Simulation summary

- Ni7Cd2B7 in Cmcm, compare: mixture: PBEsol against the same mixture energy above the competing phase assemblage at the GGA-PBEsol level 26 meV atom⁻¹
- Cs4Al2O5 in P-3m1: r²SCAN magnetic moment 0.0 μB/atom
- K4NaAlO4 in Pban: r²SCAN formation energy from the elements -1.9 eV/atom
- CoZn3Ga in R-3m: the learned potential PET-OMATPES, at its own relaxed structure and not DFT's volume after relaxation with a machine learning potential 16.17 Å3/atom, MLIP formation energy (MLIP-relaxed structures) -0.048 eV/atom, ΔE_MLIP vs. competing phases (all phases MLIP-relaxed) 83 meV atom⁻¹
- InTe2 in C2/m: r²SCAN+rVV10 magnetic moment 0.0 μB/atom
- SrZrPt2 in Pmmn, (001) face: r²SCAN+rVV10 γ_surf 0.6 J/m^2
- C15 ZrCo2 in Fd-3m, (311) surface: RPBE DFT (RPBE) adsorption energy for N* -1.98 eV
- Cs2Cu9Te2Se5 in I4mm: r²SCAN volume 21 Å3/atom
- PrMg3 in Fm-3m, interstitial H: r²SCAN (remark: 4f moments left out) binding energy of an extra hydrogen atom to the host lattice 0.21 eV, volume change on inserting one H atom 0.6 Å³, change in total magnetization of the cell upon insertion of one H atom 0.00 μ_B
- aluminum-doped 4H-SiC with a doping concentration of 10^19.65 cm⁻³, annealed at 1200 °C after growth at 1550 °C, an anion share of 0.5 and a hydrogen pressure of 10^−1 bar: VASP (PBEsol with hybrid band edges) (remark: hydrogen from H2 or its compound with the anion, whichever gives it the lower chemical potential) base-10 logarithm of the hole concentration per cm³ 16.73, decimal logarithm of the compensation charge density in cm⁻³ 17.8, log10 concentration at the solubility limit (at./cm³) 19.24, μ − μ_sat 0.245 eV
- aluminum oxychloride in Pmmn: r²SCAN+rVV10 calculated electronic band gap 6.6 eV
- CsY4In5 in P4/mmm, (001) face, different surface termination: PBE γ_surf 0.4 J/m^2
- praseodymium pentaphosphide in P21/m: r²SCAN ρ_calc 3.73 g/cc, decomposition energy (negative if stable) -29 meV atom⁻¹
- LiPt in P-6m2: r²SCAN volume 14 Å3/atom [experiment: volume 13.62 Å³/atom (diffraction)]
- rock-salt titanium nitride in Fm-3m: r²SCAN ρ_calc 5.42 g/cc, cohesion energy 6.68 eV/atom, total density of states (TDOS) at EF 0.41 per eV per atom [experiment: density 5.44 g/cm³ (cubic, theoretical (X-ray) density), cohesive energy 6.63 eV per atom (cubic, atomization energy from thermochemical data at 298 K)]
- Sc2CSe in P63/mmc: r²SCAN magnetic moment 0.0 μB/atom
- ThReSi in P4/nmm: PBE formation energy from the elements -0.5 eV/atom
- rock-salt lead telluride in Fm-3m: HSE06 calculated electronic band gap 1.1 eV [experiment: band gap 0.31 eV (rock salt, 300 K)]
- Li7Sr2CuN4 in Imm2, V_N^0, nitrogen-rich environment: r²SCAN E_f 2.4 eV
- MgVO3 in Cmcm: r²SCAN+U (remark: the magnetic order is undecided) magnetic moment 0.0 μB/atom
- neodymium oxyselenide in I4/mmm: r²SCAN formation energy from the elements -3.3 eV/atom
- Si: the Si(001) surface with 1 N and 1 H added, and 3 Si removed, structure d03ab0: r²SCAN energy relative to the initial configuration -1.62 eV
- Rb3Ba5Au10Sn2 in R-3m: PBE magnetic moment 0.0 μB/atom
- NiGa in P6/mmm: r²SCAN volume 14 Å3/atom [experiment: NiGa (Pm-3m): volume 12.09 Å³/atom (diffraction)]
- Nb3Os2CuSn3 in Cc: r²SCAN rigidity modulus 71 GPa, Young modulus 185 GPa
- Li4Re4O7SF16 in Pm: HSE06 calculated band gap in the presence of spin-orbit coupling 2.81 eV
- AgNbOF4 in C2, (100) surface: r²SCAN+rVV10 ionization potential 8.0 eV
- TiCl2F2 in I4/mmm: r²SCAN+rVV10 formation energy from the elements -2.7 eV/atom
- CaHf(BO3)2 in R-3: r²SCAN formation energy from the elements -3.2 eV/atom
- Ca3La8N9H2 in C2/m: r²SCAN+rVV10 total density of states (TDOS) at EF 0.167 per eV per atom
- Sr8Ti7GeO24 in R-3: HSE06 calculated electronic band gap 3.4 eV
- HF assisted by trifluoroacetic acid at T = 270 °C and P = 15000 Pa: our DFT code (PBE-D3) (remark: the pressure is the additive's, beside 1,000 Pa of HF) helper's saddle-point energy on nitride -0.64 eV, additive's share of the nitride etching rate 0.90, ETS (additive-assisted, on oxide) 0.03 eV, common logarithm of the selectivity for the nitride 3.73